Calculated properties

## macedonite (lead titanate)
rev-vdW-DF2 results
volume: 13.0 Å³ per atom
experiment: volume 12.66 Å³/atom (90 K, diffraction)

## Ac2MgO4 in Cmce
r2SCAN results
formation energy: -3.41 eV per atom

## K2Na5O2Cl3 in I4/mmm
HSE06 results
calculated least direct gap: 3.55 eV

## triclinic Li₂PdCl₆ in P-1
r2SCAN+rVV10 results
volume: 21.2 Å³ per atom